First-principles data

* GdB₆ (Pm3̄m): RPBE ΔHf -0.5 eV/atom
* skutterudite CoSb₃: PBE+U (remark: without LO-TO splitting) highest-frequency Γ mode without LO–TO splitting 261 1/cm; vs experiment: highest zone-centre phonon = 275 cm⁻¹ (infrared reflectivity)
* RuO2 (Pa-3): r2SCAN+rVV10 local spin moment on Ru 0.49 Bohr magnetons
* CeS (Fm3̄m): GGA-PBE local spin moment on Ce 0.51 Bohr magnetons; vs experiment: ordered moment = 0.57 μB (for Ce)
* Ca(OH)₂ (P3̄m1): rev-vdW-DF2 average volume per atom 11 A^3/atom; vs experiment: volume = 10.96 Å³/atom (diffraction)
* NaNO2 (Imm2): r2SCANh G_iso 13.3 GPa, E (polycrystalline average) 34.9 GPa, Poisson's ratio of a randomly oriented polycrystal 0.311, c11 37.8 GPa, c12 24.6 GPa, c13 11.8 GPa
* BiTeI (P3m1): r²SCAN (remark: the highest of several in any direction) zone-centre longitudinal optic mode frequency 153 1/cm
* Co₂Al₅ (P6₃/mmc): r2SCAN+rVV10 local spin moment on Co 0.00 Bohr magnetons